Simulation summary

Zn14Ag3Ca2 (R-3m) was studied in r2SCAN meta-GGA, where its ΔH_f equals -0.17 eV atom⁻¹. Within r2SCAN meta-GGA, Ag2RaGeS4 (I-42m) is found to have a magnetization M of 0.00 μ_B/atom. Ca3Li2 (R-3m) was studied in r2SCAN+rVV10, where its magnetization M equals 0.00 μ_B/atom. Within r2SCAN+rVV10, PbCdK2 (Cmcm) is found to have a magnetization M of 0.00 μ_B/atom. Co4MgLi3O8 (R-3m) was studied in r2SCAN+U, where its volume equals 8.4 Å³ per atom. Within optB86b-vdW, LiSbO3 (R-3) is found to have a magnetization M of 0.00 μ_B/atom. EuGa3 (Pm-3m) was studied in r2SCAN meta-GGA, where its volumetric mass density equals 7.40 g/cm^3, its energy relative to competing phases equals 171 meV per atom, its atomisation energy per atom equals 3.06 eV atom⁻¹ and its N(E_F) equals 0.46 per eV per atom. Within r2SCAN+rVV10, (AsCl3)(BrCl)(Cl2) (P-1) is found to have a volume of 29.4 Å³ per atom. Within r2SCAN meta-GGA, Be7BAs3 (Amm2) is found to have a ΔH_f of -0.07 eV atom⁻¹. Within HSE06 hybrid DFT, VMgTlO4 (P1) is found to have a theoretical VBM–CBM gap of 4.73 eV. TaTlB2O6 (Pmn21) was studied in HSE06 hybrid DFT, where its ΔH_f equals -2.46 eV atom⁻¹. ZnPmSbO (P4/nmm) was studied in GGA-PBEsol, where its volumetric mass density equals 7.27 g/cm^3. Within GGA-PBEsol, CsRh2As2 (I4/mmm) is found to have a magnetization M of 0.00 μ_B/atom. Within r2SCAN+U+rVV10, CrAuCs2Cl6 (Fm-3m) is found to have a magnetization M of 0.00 μ_B/atom. Cu2NpLiP2 (P-3m1) was studied in r2SCAN meta-GGA, where its theoretical VBM–CBM gap equals 0.00 eV. SmLiS2 (P63mc) was studied in HSE06 hybrid DFT (remark: 4f levels left out), where its theoretical lowest direct bandgap equals 3.27 eV. Within HSE06 hybrid DFT, La3S3Cl (R3c) is found to have a theoretical VBM–CBM gap of 0.00 eV. Within r2SCAN meta-GGA, Ta2YCaN4 (Pnnm) is found to have a volume of 12.0 Å³ per atom. Within r2SCAN meta-GGA, Al14Ag3Ca2 (R3m) is found to have a ΔH_f of -0.10 eV atom⁻¹. Within r2SCAN meta-GGA, ErNd2Li3Se2S4 (P-3m1) is found to have a bulk elastic modulus of 46 GPa. Ni3Ba2O5 (I-4m2) was studied in r2SCAN meta-GGA, where its largest local moment equals 1.48 μB, its saturation magnetization equals 0.00 T and its E(lowest non-FM order) − E(FM) equals -192 meV per magnetic atom. Within G₀W₀@r2SCAN, CoNiO2 (R-3m) (start: r²SCAN) is found to have a fundamental gap from single-shot GW on top of r²SCAN of 1.99 eV, a smallest direct QP gap between same-spin bands from single-shot GW on r2SCAN of 2.51 eV, a splitting between majority- and minority-spin conduction band minima in r²SCAN-based G0W0 of 0.35 eV and a valence band edge spin splitting (G0W0 on r2SCAN) of 1.11 eV. OsCo2Si (F-43m) was studied in r2SCAN meta-GGA, where its magnetization M equals 0.86 μ_B/atom. Within GGA-PBE, Cs3MnCl6 (P21/c) is found to have a largest local moment of 3.50 μB, a saturation magnetization of 0.00 T and an E(lowest non-FM order) − E(FM) of 0.0 meV per magnetic atom. SrCeN2 (I41/amd) was studied in HSE06 hybrid DFT, where its theoretical VBM–CBM gap equals 1.66 eV. Within DD-r2SCANH with spin-orbit coupling, AlBaRbF6 (F-43m) is found to have an excess of the smallest direct bandgap over the fundamental bandgap at the DD-r2SCANH level of 0.00 eV. MnReF6 (R-3) was studied in r2SCAN+U, where its magnetization M equals 0.25 μ_B/atom. Within GGA-PBE, MnP-type FeP (Pnma) is found to have a largest local moment of 0.65 μB, a saturation magnetization of 0.00 T, an absolute value of the spin polarization at E_F of 0.0 % and an E(lowest non-FM order) − E(FM) of -19 meV per magnetic atom. Experiment gives it an ordered moment of 0.4 μB (for Fe, roughly, by neutron diffraction). Within HSE06 hybrid DFT, PaLuCeO6 (Cmcm) is found to have a ΔH_f of -3.72 eV atom⁻¹. BiLuSe3 (R3m) was studied in vdW-DF3-opt2, where its ΔH_f equals -1.07 eV atom⁻¹. Co5LaH4 (Cmmm) was studied in r2SCAN meta-GGA, where its volume equals 9.9 Å³ per atom. Within HSE06 hybrid DFT, KCd2BS4 (I-42m) is found to have a theoretical VBM–CBM gap of 2.31 eV.